Calculated properties

1. tetragonal CrB (I41/amd), +4.5% shear strain between [110] and [001]: r2SCAN N(E) within ~0.2 eV of EF 0.505 states/eV per atom, strain-induced change in total energy 12.52 meV atom⁻¹, shear stress 10.82 GPa
2. Ga₄N₃P (P3m1), biaxial ε∥ = -4.5%, (101̄0) plane: PBE+D3(BJ) N(E) within ~0.2 eV of EF 0.045 states/eV per atom
3. wurtzite indium nitride: GFN1-xTB (tight binding) (remark: without LO-TO splitting) highest phonon wavenumber at q = 0 (without LO–TO splitting) 432 cm⁻¹; vs measured: InN (F-43m): highest zone-centre phonon = 457 cm⁻¹ (film, Raman scattering)
4. NiCoSe₂ (P3̄m1), at 2.5 GPa: PET-OMat-S (machine-learned potential) V/N 14.7 Å³ per atom
5. Ni₃Pd₃CoMn (P4̄m2), (001) biaxial strain, ε∥ = -3%, ε⊥ = 0: PBE N(E) within ~0.2 eV of EF 1.062 states/eV per atom, spin polarization near the Fermi level -63.06 %, largest on-site spin moment 3.693 Bohr magnetons, strain-induced change in total energy 30.38 meV atom⁻¹, average of the two in-plane principal stresses (tension taken as positive) -13.23 GPa
6. fcc cobalt, biaxial ε∥ = +1%, (110) plane: PBEsol total magnetic moment per atom 1.68 μB per atom; vs measured: unstrained Co (fcc, Fm-3m): saturation moment per atom = 1.7 μB (approximate value)
7. tetragonal silver tantalate: HSE06@PBE calculated band gap Eg 3.62 eV
8. HgLiP (F4̄3m), (111) biaxial strain, ε∥ = +3%, ε⊥ = 0: PET-MAD-S 1.6+D3(BJ) (machine-learned potential) (remark: without LO-TO splitting) highest phonon wavenumber at q = 0 (without LO–TO splitting) 250 cm⁻¹
9. Ga2NP (P3m1), on the lattice of Al2NP: rSCAN N(E) within ~0.2 eV of EF 0.057 states/eV per atom
10. Os₂LuSi₂ (I4/mmm): LDA N(E) within ~0.2 eV of EF 0.594 states/eV per atom
11. zinc-blende boron phosphide: PBEsol (remark: without LO-TO splitting) highest phonon wavenumber at q = 0 (without LO–TO splitting) 811 cm⁻¹; vs measured: highest zone-centre phonon = 794 cm⁻¹ (zinc blende, 300 K, Raman scattering)
12. BiSbSe₂Te (R3m): LDA bulk modulus B 47 GPa; vs measured: BiSbSe2Te (alloy, R-3m): bulk modulus = 46.5 GPa (high-pressure X-ray diffraction)
13. CoP₂O₄ (P4₂/mbc): PBE+U largest on-site spin moment 2.730 Bohr magnetons
14. YH2F (P4/mmm), at 3 GPa: PET-MAD-S 1.6 (machine-learned potential) V/N 18.5 Å³ per atom
15. MnNi₂Li₂O₆ (C2): PBE+U total magnetic moment per atom 0.46 μB per atom
16. FeMnO₂ (I4₁/amd): PBE N(E) within ~0.2 eV of EF 0.703 states/eV per atom, spin polarization near the Fermi level -45.74 %, largest on-site spin moment 4.136 Bohr magnetons
17. ScB4N5 (R3m): PBEsol V/N 7.2 Å³ per atom
18. Al₂In₄N₅P (Cm), biaxial ε∥ = +2.4%, (001) plane: PBEsol lattice constant a 18.75 Å, lattice constant b 3.493 Å, lattice parameter c 5.681 Å, calculated density 5.487 g/cc, ⟨dNN⟩ 2.090 Å, minimum first-shell distance around In 2.129 Å
19. L12 Zn₃Mn (Pm3̄m): PBE (remark: not the ground state) Debye characteristic temperature from elastic data 346.8 K
20. NbHf₂ZrN₄ (Cmmm): PBEsol largest Hf–ligand distance in the first coordination shell 2.242 Å
21. Ni₅Pt₃CoFe₃ (Pmmm): PET-OMat-S (machine-learned potential) polycrystalline shear modulus in the Voigt-Reuss-Hill approximation 108.9 GPa, Young's modulus (Voigt–Reuss–Hill average) 269.7 GPa, ν_VRH 0.238, longitudinal sound speed in the polycrystalline material 5.000 km/s, transverse wave speed cT in a polycrystalline solid 2.932 km/s, Debye characteristic temperature from elastic data 421.9 K
22. NbO₂ (niobium dioxide) (I4₁/amd), biaxial ε∥ = -1.5%, (001) plane: SevenNet-l3i5 (machine-learned potential) strain-induced change in total energy 9.841 meV atom⁻¹, average of the two in-plane principal stresses (tension taken as positive) -8.847 GPa
23. Ga₂SeS, two-dimensional structure: PBE+D3(BJ) (remark: doubtful) VBM depth below vacuum 5.96 eV
24. NbN (Fm-3m): PET-OMat-S (machine-learned potential) polycrystalline shear modulus in the Voigt-Reuss-Hill approximation 67.19 GPa, Young's modulus (Voigt–Reuss–Hill average) 186.0 GPa, elastic constant C11 543.3 GPa, elastic constant C12 130.2 GPa, elastic constant C44 24.12 GPa, ν_VRH 0.384; vs measured: shear modulus = 165 GPa (Voigt average of elastic constants measured by neutron scattering), Young's modulus = 400 GPa (sound velocity), C11 = 608 GPa (295 K, neutron scattering), C12 = 134 GPa (295 K, neutron scattering), C44 = 117 GPa (295 K, neutron scattering), Poisson's ratio = 0.26 (sound velocity)
25. Ge₃SiO₈ (R3̄), biaxial ε∥ = +2.4%, (0001) plane: PBEsol hole conductivity effective mass (directional harmonic mean) 0.580 m₀, strain-induced change in total energy 16.80 meV atom⁻¹, average of the two in-plane principal stresses (tension taken as positive) 12.95 GPa
26. HfSi₃C₄ (P3m1): GFN1-xTB (tight binding) elastic constant C33 319.5 GPa, elastic constant C44 6.94 GPa
27. TaNaSeS (P6̄m2): LDA formation energy from the elements -1.18 eV per atom
28. Al₆La (Pm3̄m): rSCAN formation energy from the elements 0.45 eV per atom
29. Ge₁₃C₃ (Cm): PBE (remark: doubtful: it includes the strain energy of another functional's geometry) formation energy from the elements 0.43 eV per atom
30. cubic calcium fluoride: PBEsol (remark: without LO-TO splitting) highest phonon wavenumber at q = 0 (without LO–TO splitting) 320 cm⁻¹; vs measured: highest zone-centre phonon = 323 cm⁻¹ (fluorite, single crystal, 300 K, Raman spectroscopy)
31. Se (selenium) (C2/m): PBE (remark: doubtful) N(E) within ~0.2 eV of EF 0.184 states/eV per atom
32. Ni₃IrSi₄ (Pm): PBEsol N(E) within ~0.2 eV of EF 0.269 states/eV per atom